Simulation summary

- 4H-SiC, +4.5% biaxial strain in the (0001) plane: HSE06@PBE calculated band gap 2.72 eV [experiment: unstrained SiC (4H, P63mc): band gap = 3.26 eV (below 5 K)]
- Ge1 Ni2 (P6₃/mmc, hexagonal), at 10 GPa: rVV10 calculated band gap 0.00 eV
- Ba1 O6 Zr3 (P4/mmm, tetragonal): SevenNet-0 (machine-learned potential) formation energy from the elements -2.76 eV/atom
- Au2 O4 S1 (Fddd, orthorhombic), on the lattice of Ag2SO4: PBE+D3 calculated band gap 0.00 eV
- F1 Sc1 Se3 Zn2 (P-6m2, hexagonal), at 4 GPa: PET-OMAD-S (machine-learned potential) average volume per atom 16.5 Å3/atom
- Al4Se3S (P3m1): DFT-LDA hole effective mass (harmonic mean over directions) 0.423 m0
- beta-BiI: PBE+D3(BJ) distance from iodine to the closest atom in its first coordination shell 3.112 Å, largest I–ligand distance in the first coordination shell 3.128 Å
- ordered Si₀.₅Sn₀.₅ (P3m1, trigonal): DFT-LDA average volume per atom 26.2 Å3/atom
- Ti6C5 (C2/m), on the lattice of Hf6C5: DFT-LDA density of electronic states g(E) within roughly 0.4 eV on either side of the Fermi level 0.518 states/eV per atom
- InGa2P3 (P63mc): r2SCAN meta-GGA average volume per atom 22.0 Å3/atom
- Mo1 Pt1 Si1 (I4mm, tetragonal): WC density of electronic states g(E) within roughly 0.2 eV on either side of the Fermi level 0.888 states/eV per atom, average band velocity magnitude at EF 3.822 10⁵ m/s
- ordered Ge₀.₂₅Si₀.₇₅C (P3m1, trigonal), +1.5% biaxial strain in the (0001) plane, other dimensions held: DFT (PBEsol) (remark: without LO-TO splitting) ω_max(Γ) 876 cm-1
- C15 ZrFe₂: revPBE density of electronic states g(E) within roughly 0.2 eV on either side of the Fermi level 0.709 states/eV per atom, spin polarization near the Fermi level -9.30 %, highest spin moment of any atom 1.996 μB [experiment: ordered moment = 2.11 μB (single crystal, for Fe, 4.2 K, polarized and unpolarized neutron diffraction)]
- Au1 Cu1 Sb4 Y2 (P-4m2, tetragonal): DFT (PBEsol) formation energy from the elements -0.68 eV/atom
- InAl4P2As3 (R3m): LAK calculated minimum vertical band gap 2.034 eV
- Al2 O5 Zn2 (P6₃/mmc, hexagonal), -1% biaxial strain in the (10-10) plane: rigid-ion Morse (force field) ΔE vs. the undeformed cell 1.165 meV atom⁻¹, mean in-plane stress σ∥ (positive = tensile) -1.841 GPa